First-principles data

We ran HSE on ordered W₀.₆Mo₀.₄C [P6̄m2, hexagonal] (remark: without LO-TO splitting) and found that its highest phonon wavenumber at q = 0 (without LO–TO splitting) is 767 1/cm.

When Li₂PtGa [F4̄3m, cubic] is calculated with optB88-vdW, the volume is 14.1 Å³ per atom. Measurements on Li2PtGa (F-43m) find a volume of 13.97 Å³/atom (diffraction).

When In₄N₂PAs [I4̄, tetragonal] is calculated with HSEsol, the volume is 19.9 Å³ per atom.

We ran GGA-PBEsol on Au₂PSe₄ [I4̄2m, tetragonal] and found that its C33 is 57.55 GPa, its C44 is 11.64 GPa, its ν_VRH is 0.397, its polycrystalline longitudinal elastic wave velocity vl is 2.470 km s⁻¹, its polycrystalline shear wave velocity is 1.020 km s⁻¹ and its Debye temperature from elastic constants is 118.7 K.

When ordered Ga₀.₅Al₀.₅As [P2₁/m, monoclinic] is calculated with GGA-PBEsol, the heat of formation is -0.18 eV/atom.

We ran r²SCAN on RbBrF₂ [P6₃/mmc, hexagonal] ((0001) biaxial strain, ε∥ = +2%, ε⊥ = 0) and found that its calculated bandgap energy is 3.44 eV.

We ran DFT-LDA on Ti2WZn [Fm-3m] and found that its volume is 14.8 Å³ per atom.

When Co₃InN [Pm3̄m, cubic] is calculated with PET-OMat-S (machine-learned potential) (remark: without LO-TO splitting), the highest phonon wavenumber at q = 0 (without LO–TO splitting) is 516 1/cm.

We ran r²SCAN on Ba3PCl3 [Pm-3m] and found that its ρ is 3.491 g/cc, its average nearest-neighbor distance is 3.197 Å, its a-axis length is 6.393 Å and its mean Ba-site bond distance (CN = 6) is 3.197 Å.

We ran HSE on In₃AlNSb₃ [Amm2, orthorhombic] (remark: without LO-TO splitting) and found that its highest phonon wavenumber at q = 0 (without LO–TO splitting) is 456 1/cm.

We ran r2SCAN+D3(BJ) on Ba₂Ca₂O₂SeTe [P3m1, trigonal] and found that its lowest ω_opt(Γ) (< 0 if imaginary) is 50.05 1/cm, its average ε∞ is 4.088, its static refractive index n(0) averaged over directions is 2.022 and its birefringence (ne − no) is -0.020.

We ran r²SCAN on SrZrSi₂O₇ [C2, monoclinic] (+1% (001) biaxial strain) and found that its longest Zr bond length in the first coordination shell is 2.161 Å and its εzz (z normal to the (001) plane) is -1.046 %.